BaAu₂Zn₂ [I4/mmm, No. 139] | PET-OMAD-S (machine-learned potential) | elastic modulus C44: 21.41 GPa | ν (Hill average): 0.406 | aggregate compressional wave velocity VP: 2.887 km s⁻¹ | polycrystalline shear wave velocity: 1.146 km s⁻¹ | Debye temperature ΘD from the average sound velocity: 137.7 K
MgPt2Ga [I4/mmm] | PET-OMat-S (machine-learned potential) | elastic modulus C44: 65.36 GPa | ν (Hill average): 0.335 | aggregate compressional wave velocity VP: 4.132 km s⁻¹ | polycrystalline shear wave velocity: 2.060 km s⁻¹ | Debye temperature ΘD from the average sound velocity: 276.7 K
AsSeCl [P3m1, No. 156] | PET-MAD-S 1.6+D3(BJ) (machine-learned potential) | elastic modulus C44: 14.01 GPa | ν (Hill average): 0.233
In₇As₃Sb₄ [R3m, No. 160] | DFT-PBEsol | elastic modulus C44: 19.68 GPa | ν (Hill average): 0.300 | HV (empirical estimate): 3.284 GPa | aggregate compressional wave velocity VP: 3.670 km s⁻¹ | polycrystalline shear wave velocity: 1.962 km s⁻¹ | Debye temperature ΘD from the average sound velocity: 205.9 K
CdZn₆S₇ [R3m, No. 160] | PET-OMAD-S (machine-learned potential) | elastic modulus C44: 25.91 GPa | ν (Hill average): 0.318 | aggregate compressional wave velocity VP: 5.107 km s⁻¹ | polycrystalline shear wave velocity: 2.641 km s⁻¹ | Debye temperature ΘD from the average sound velocity: 324.5 K
MgScZn [P-62m] | PET-OMat-S (machine-learned potential) | elastic modulus C44: 57.15 GPa | ν (Hill average): 0.282 | aggregate compressional wave velocity VP: 5.188 km s⁻¹ | polycrystalline shear wave velocity: 2.860 km s⁻¹ | Debye temperature ΘD from the average sound velocity: 349.9 K
Tl2Te5 [I4/m] | DFT-PBEsol | elastic modulus C44: 2.07 GPa
In3GaAl3Sb7 [R3m] | DFT-PBEsol | elastic modulus C44: 22.08 GPa | ν (Hill average): 0.282 | HV (empirical estimate): 3.696 GPa | aggregate compressional wave velocity VP: 3.977 km s⁻¹ | polycrystalline shear wave velocity: 2.191 km s⁻¹ | Debye temperature ΘD from the average sound velocity: 230.6 K
CuPbBi [F4̄3m, No. 216] | DFT (LDA) | elastic modulus C44: 7.26 GPa | ν (Hill average): 0.394 | aggregate compressional wave velocity VP: 2.866 km s⁻¹ | polycrystalline shear wave velocity: 1.199 km s⁻¹ | Debye temperature ΘD from the average sound velocity: 139.7 K
Ca₄As₂HI [R3̄m, No. 166] | PET-OMat-S (machine-learned potential) | elastic modulus C44: 19.64 GPa | ν (Hill average): 0.281 | aggregate compressional wave velocity VP: 3.782 km s⁻¹ | polycrystalline shear wave velocity: 2.088 km s⁻¹ | Debye temperature ΘD from the average sound velocity: 231.2 K
Si₃Ge₃N₈ [R3̄m, No. 166] | PET-MAD-S 1.6 (machine-learned potential) | elastic modulus C44: 189.4 GPa | ν (Hill average): 0.193 | HV (empirical estimate): 32.59 GPa | aggregate compressional wave velocity VP: 10.22 km s⁻¹ | polycrystalline shear wave velocity: 6.299 km s⁻¹ | Debye temperature ΘD from the average sound velocity: 993.5 K
MgYCu₂ [Fm3̄m, No. 225] | DFT-PBEsol | elastic modulus C44: 25.23 GPa | ν (Hill average): 0.355 | aggregate compressional wave velocity VP: 4.431 km s⁻¹ | polycrystalline shear wave velocity: 2.100 km s⁻¹ | Debye temperature ΘD from the average sound velocity: 270.2 K
V₂Si [I4/mcm, No. 140] | SevenNet-l3i5 (machine-learned potential) | elastic modulus C44: 89.06 GPa | ν (Hill average): 0.326 | aggregate compressional wave velocity VP: 7.457 km s⁻¹ | polycrystalline shear wave velocity: 3.790 km s⁻¹ | Debye temperature ΘD from the average sound velocity: 534.9 K
HfZrSi₂As₂ [P4mm, No. 99] | SevenNet-l3i5 (machine-learned potential) | elastic modulus C44: 70.51 GPa | ν (Hill average): 0.269 | aggregate compressional wave velocity VP: 5.448 km s⁻¹ | polycrystalline shear wave velocity: 3.061 km s⁻¹ | Debye temperature ΘD from the average sound velocity: 388.0 K
Lu₂NS [R3m, No. 160] | PET-OMat-S (machine-learned potential) | elastic modulus C44: 77.37 GPa | ν (Hill average): 0.219 | aggregate compressional wave velocity VP: 4.741 km s⁻¹ | polycrystalline shear wave velocity: 2.844 km s⁻¹ | Debye temperature ΘD from the average sound velocity: 367.4 K
MgTiIrGa [F-43m] | DFT-PBEsol | elastic modulus C44: 116.5 GPa | ν (Hill average): 0.332
Ag₂PbSnCl₆ [R3, No. 146] | DFT-PBEsol | elastic modulus C44: 5.35 GPa | maximum zone-centre vibrational frequency of the computational cell: 223.1 cm-1 | ν (Hill average): 0.436 | aggregate compressional wave velocity VP: 2.700 km s⁻¹ | polycrystalline shear wave velocity: 0.910 km s⁻¹ | Debye temperature ΘD from the average sound velocity: 103.2 K
CaMgIn [I4/mmm] | PET-OMat-S (machine-learned potential) | elastic modulus C44: 19.76 GPa | ν (Hill average): 0.271 | aggregate compressional wave velocity VP: 3.956 km s⁻¹ | polycrystalline shear wave velocity: 2.219 km s⁻¹ | Debye temperature ΘD from the average sound velocity: 240.6 K
Mn₂InGe [I4mm, No. 107] | PET-OMat-S (machine-learned potential) | elastic modulus C44: 59.68 GPa | ν (Hill average): 0.203 | aggregate compressional wave velocity VP: 4.276 km s⁻¹ | polycrystalline shear wave velocity: 2.611 km s⁻¹ | Debye temperature ΘD from the average sound velocity: 344.8 K
KGaSe₂ [I4/mcm, No. 140] | PET-MAD-S 1.6 (machine-learned potential) | elastic modulus C44: 15.01 GPa | ν (Hill average): 0.219 | aggregate compressional wave velocity VP: 3.476 km s⁻¹ | polycrystalline shear wave velocity: 2.084 km s⁻¹ | Debye temperature ΘD from the average sound velocity: 230.8 K
K2MgBr2I2 [I4/mmm] | SevenNet-0 (machine-learned potential) | elastic modulus C44: 1.60 GPa | maximum zone-centre vibrational frequency of the computational cell: 186.2 cm-1 | ν (Hill average): 0.378 | aggregate compressional wave velocity VP: 2.684 km s⁻¹ | polycrystalline shear wave velocity: 1.188 km s⁻¹ | Debye temperature ΘD from the average sound velocity: 120.2 K
CdIn2SnO6 [R-3] | PET-MAD-S 1.6 (machine-learned potential) | elastic modulus C44: 49.56 GPa | ν (Hill average): 0.313 | aggregate compressional wave velocity VP: 5.678 km s⁻¹ | polycrystalline shear wave velocity: 2.961 km s⁻¹ | Debye temperature ΘD from the average sound velocity: 415.3 K
Cs₂Na₂STe [P4mm, No. 99] | PET-OMat-S (machine-learned potential) | elastic modulus C44: 7.83 GPa | ν (Hill average): 0.267 | aggregate compressional wave velocity VP: 2.810 km s⁻¹ | polycrystalline shear wave velocity: 1.584 km s⁻¹ | Debye temperature ΘD from the average sound velocity: 158.5 K
W2RhCuAl8 [P312] | MACE-MPA-0 (machine-learned potential) | elastic modulus C44: 71.40 GPa | ν (Hill average): 0.345 | aggregate compressional wave velocity VP: 5.448 km s⁻¹ | polycrystalline shear wave velocity: 2.653 km s⁻¹ | Debye temperature ΘD from the average sound velocity: 361.0 K
RbRhTe₂ [R3m, No. 160] | PET-MAD-S 1.6+D3(BJ) (machine-learned potential) | elastic modulus C44: 26.51 GPa | ν (Hill average): 0.274 | aggregate compressional wave velocity VP: 3.554 km s⁻¹ | polycrystalline shear wave velocity: 1.983 km s⁻¹ | Debye temperature ΘD from the average sound velocity: 215.0 K
Y₂Cu₂Te [P6̄m2, No. 187] | PET-OMat-S (machine-learned potential) | elastic modulus C44: 23.81 GPa | ν (Hill average): 0.352 | aggregate compressional wave velocity VP: 4.001 km s⁻¹ | polycrystalline shear wave velocity: 1.913 km s⁻¹ | Debye temperature ΘD from the average sound velocity: 224.1 K
RbCO₃ [R3̄c, No. 167] | HISS | elastic modulus C44: 6.39 GPa | ν (Hill average): 0.354 | aggregate compressional wave velocity VP: 2.965 km s⁻¹ | polycrystalline shear wave velocity: 1.411 km s⁻¹ | Debye temperature ΘD from the average sound velocity: 173.0 K
HfZrAuZn [P4mm] | PET-OMat-S (machine-learned potential) | elastic modulus C44: 58.46 GPa | ν (Hill average): 0.387 | aggregate compressional wave velocity VP: 3.594 km s⁻¹ | polycrystalline shear wave velocity: 1.543 km s⁻¹ | Debye temperature ΘD from the average sound velocity: 194.0 K
Ta₄GaSi [I422, No. 97] | MACE-MPA-0 (machine-learned potential) | elastic modulus C44: 99.12 GPa | ν (Hill average): 0.324 | aggregate compressional wave velocity VP: 4.946 km s⁻¹ | polycrystalline shear wave velocity: 2.525 km s⁻¹ | Debye temperature ΘD from the average sound velocity: 330.4 K
LiNbO3-type MgTiO3 [R3c] | PET-OMat-S (machine-learned potential) | elastic modulus C44: 60.94 GPa | ν (Hill average): 0.290 | aggregate compressional wave velocity VP: 8.132 km s⁻¹ | polycrystalline shear wave velocity: 4.426 km s⁻¹ | Debye temperature ΘD from the average sound velocity: 670.8 K [experiment: MgTiO3 (R-3): Debye temperature = 687 K (from elastic constants, from the density and sound velocities measured by Liebermann); MgTiO3 (ilmenite structure, R-3): longitudinal speed of sound = 8.38 km/s (polycrystal), transverse speed of sound = 4.49 km/s (polycrystal)]
Cu7Co [Fm-3m] | DFT-PBEsol (remark: not the ground state) | elastic modulus C44: 98.63 GPa | maximum local spin moment: 1.017 μ_B | ν (Hill average): 0.337 | aggregate compressional wave velocity VP: 5.235 km s⁻¹ | polycrystalline shear wave velocity: 2.594 km s⁻¹ | Debye temperature ΘD from the average sound velocity: 387.6 K
ZrAgSi [P6̄m2, No. 187] | PET-OMAD-S (machine-learned potential) | elastic modulus C44: 84.58 GPa | ν (Hill average): 0.300 | aggregate compressional wave velocity VP: 5.434 km s⁻¹ | polycrystalline shear wave velocity: 2.903 km s⁻¹ | Debye temperature ΘD from the average sound velocity: 374.2 K